First-principles data

Compound & Space group & System & expt. & Functional & Remark & Result \\
\hline
rock-salt PbTe & - & [110]–[001] shear strain: +3.6% & - & rSCAN & - & strain energy 2.200 meV per atom; τ$_{shear}$ 0.562 GPa \\
Ti$_2$GaC MAX phase & - & (11-20)-plane biaxial strain: +1.5% & - & SevenNet-0 (machine-learned potential) & - & atomic volume 14.0 Å^3/atom \\
Ni$_3$InSnS$_2$ & #166 & (0001)-plane biaxial strain: +0.75% & - & HISS & - & average DOS within approximately ±0.2 eV of the Fermi level 0.275 states/eV per atom; strain energy 0.832 meV per atom; avg. in-plane stress (+ = tension) 1.137 GPa \\
Hf$_3$ZrCu$_4$ & #123 & - & - & LDA & - & average DOS within approximately ±0.2 eV of the Fermi level 1.362 states/eV per atom \\
Cd2Hg2ZnSe5 & I-4m2 & - & - & PBEsol & without LO-TO splitting & highest Γ-point phonon frequency 201 cm^-1 \\
MnC18N5H16O4 & #2 & +3% uniaxial strain along [001] & - & r²SCAN+SOC & doubtful & harmonic average of the effective mass of holes over crystal directions 1.444 mₑ \\
RuTiTaO6 & P42nm & -1.5% biaxial strain in the (001) plane & - & r²SCAN & - & maximum atom-resolved spin moment 0.821 μB; strain energy 5.597 meV per atom; avg. in-plane stress (+ = tension) -5.098 GPa \\
PbSnS$_2$ & #38 & (001)-plane biaxial strain: +1% & unstrained PbSnS2 (teallite, Pnma): density 6.36 g/cm³ & r²SCAN+rVV10 & - & a-axis lattice constant 4.187 angstrom; b lattice parameter 4.142 angstrom; c 11.59 angstrom; density 6.443 g/cm³; average nearest-neighbor distance ⟨d$_{NN}$⟩ 2.627 angstrom; minimum distance from Sn to its nearest neighbors 2.520 angstrom \\
L12 HfPt$_3$ & #221 & - & - & MN15-L & - & average DOS within approximately ±0.2 eV of the Fermi level 0.069 states/eV per atom \\
D019 Fe3Ge & P63/mmc & -3.6% biaxial strain in the (0001) plane & unstrained Fe3Ge (P63/mmc): volume 12.21 Å³/atom (diffraction) & LDA & - & atomic volume 10.5 Å^3/atom \\
Fe$_2$Pt & #164 & pressurized to 20 GPa & - & BEEF-vdW & - & average DOS within approximately ±0.2 eV of the Fermi level 1.158 states/eV per atom; spin polarization near the Fermi level -78.25 %; maximum atom-resolved spin moment 2.787 μB \\
C$_2$N$_2$Te$_2$ & #19 & pressurized to 1 GPa & - & HSE06+D3 & - & electron band mass 1.56 mₑ \\
Ba2NiAg3Si2 & P3m1 & - & - & PBEsol & without LO-TO splitting & highest Γ-point phonon frequency 288 cm^-1 \\
double perovskite Sr$_2$AlNbO$_6$ & - & +3.6% strain applied along the [111] axis & - & HSE06+BSE & - & lowest direct exciton binding energy 0.708 eV; RI at 589 nm (incl. excitons) 2.191 \\
In$_2$S$_2$Se & #166 & - & - & LDA & - & calculated E$_g$ 0.32 eV \\
Ti$_2$FeCu$_9$ & #123 & - & - & EAM (force field) & - & elastic stiffness coefficient c$_{44}$ 61.50 GPa; Voigt-Reuss-Hill Poisson ratio ν$_{VRH}$ 0.356; speed of sound (longitudinal, polycrystalline) 3.280 km s⁻¹; polycrystalline shear wave velocity 1.553 km s⁻¹; elastic-constant Debye temperature T$_D$ 222.1 K \\